First-principles data

| compound | space group | system | experiment | functional | volume [Å³ per atom] |
|---|---|---|---|---|---|
| PbNb2S6 | P-31m | - | - | SevenNet-l3i5 (machine-learned potential) | 24.4 |
| HfOI2 | R3m | at 0.5 GPa | - | rev-vdW-DF2 | 23.7 |
| In3NAsSb | Cm | Cm order with 56% unlike pairs | - | PBEsol | 25.0 |
| ordered Cd0.6Hg0.4S0.6Te0.4 | #119 | -1.2% [001] uniaxial strain | - | HSE06 | 29.3 |
| TiSeO | P31 | - | - | r2SCAN | 24.1 |
| CsKInBi | #160 | P = 1 GPa | - | PBEsol | 39.5 |
| Nb3NiO8 | #8 | - | - | PBEsol | 12.9 |
| PrLuSe3 | #63 | - | volume = 25.67 Å³/atom (193 K, diffraction) | PBEsol | 25.1 |